1. alpha-quartz silicon dioxide, (0001) biaxial strain, ε$_∥$ = -1.5%, ε$_⊥$ = 0: non-SCC DFTB (tight binding) (remark: without LO-TO splitting) top zone-centre optical mode 1171 1/cm; vs observed: unstrained SiO2 (P3221): highest zone-centre phonon = 1157 cm⁻¹ (1.5 K, infrared reflectivity fit)
2. GeSb$_2$Se$_2$Te$_2$, 2D sheet: DFT-LDA (remark: doubtful) electron affinity 5.0 eV
3. B1 indium(III) nitride: PET-OMat-S (machine-learned potential) average volume per atom 13 Å3/atom; vs observed: InN (P63mc): volume = 15.39 Å³/atom (diffraction)
4. HfZrVSe$_6$, 2D sheet, strained +0.5% along both in-plane axes: DFT-LDA D(E) averaged from about 0.2 eV below to about 0.2 eV above E$_F$ 0.700 states/eV per atom, spin polarization P close to the Fermi level 39.52 %, maximum local spin moment 1.581 μ_B
5. HgZnSSe (P3m1), +1.6% equibiaxial strain in (0001): Stillinger-Weber (force field) E(ε) − E(0) 4.515 meV per atom, average in-plane stress (tensile positive) 1.892 GPa
6. CoAgCu (P3m1), strained +3% in shear between [11-20] and [0001]: PET-OMat-S (machine-learned potential) E(ε) − E(0) 1.411 meV per atom, shearing stress 1.100 GPa
7. gallium(II) telluride (Pm-3m): DFT (r2SCAN) average volume per atom 25 Å3/atom; vs observed: GaTe (C2/m): volume = 29.94 Å³/atom (diffraction)
8. LuHfNbAl (Pmm2): DFT (PBEsol) D(E) averaged from about 0.2 eV below to about 0.2 eV above E$_F$ 1.298 states/eV per atom, Fermi-surface average of v$_F$ 2.519 10⁵ m/s
9. In$_2$Al$_3$P$_2$As$_3$ (R3m): optB88-vdW average volume per atom 25 Å3/atom
10. Ba$_3$SnTi$_2$O$_9$ (P4/mmm), -0.5% equibiaxial strain in (100): rigid-ion Morse (force field) average volume per atom 13 Å3/atom
11. aluminium tantalate (C2/m), 65% unlike-species pairs, P-1 ordering: DFT (PBE) volumetric mass density 5.873 g/cm3, average nearest-neighbor distance 1.789 Å, cell length a 10.69 Å, b 8.517 Å, c 7.882 Å, conventional unit cell angle β 121.0 degrees; vs observed: AlTaO4 (alumotantite, Pbcn): density = 7.47 g/cm³; AlTaO4 (C2/m): a = 12.135, b = 3.776, c = 6.449 Å (database entry for the structure in Z. Anorg. Allg. Chem. 596, on the paper's own axes)
12. AgCu (P3m1), -0.75% equibiaxial strain in (11-20): DFT-LDA (remark: doubtful) E(ε) − E(0) 0.799 meV per atom